Calculated properties

LiBa2CuH6 in P4/mmm; HSE06; calculated min. direct gap: 1.91 eV; calculated density: 4.69 g/cm³; decomposition energy ΔEd (compound minus competing phases): 21 meV/atom
YRu3B2 in P6/mmm; r2SCAN; V/N: 13.1 Å³ per atom [measured: volume = 13.13 Å³/atom (diffraction)]
Zr3V2Si3C in P63/mcm; r2SCAN; calculated density: 5.80 g/cm³; decomposition energy ΔEd (compound minus competing phases): 25 meV/atom; crystal binding energy relative to isolated atoms: 6.20 eV per atom; density of states at the Fermi level: 0.31 per eV per atom
petedunnite (CaZnSi2O6), carriers: electrons; HSE06 with spin-orbit coupling where it matters; electron band mass: 0.42 m_0
K2TeS2 in Imm2; r2SCAN+rVV10; ΔEf: -0.95 eV per atom
hexagonal dinickel phosphide; r2SCAN; vF (rms): 3.01 10⁵ m/s
Pd2GaAl2 in P-3m1; PBE; magnetization M: 0.00 μ_B/atom
UO3 in P63/mmc; r2SCAN+D4; calculated density: 9.35 g/cm³; decomposition energy ΔEd (compound minus competing phases): 47 meV/atom [measured: UO3 (α, hexagonal, P-3m1): density = 8.34 g/cm³ (X-ray)]
Nd3Te4 in I-43d; r2SCAN+rVV10; ΔEf: -1.70 eV per atom
CdBrF in Pmmn; r2SCAN+D4; magnetization M: 0.00 μ_B/atom
K2YScSe4 in P2/m; r2SCAN+rVV10; magnetization M: 0.00 μ_B/atom
lanarkite (monobasic lead sulfate); r2SCAN+rVV10; magnetization M: 0.00 μ_B/atom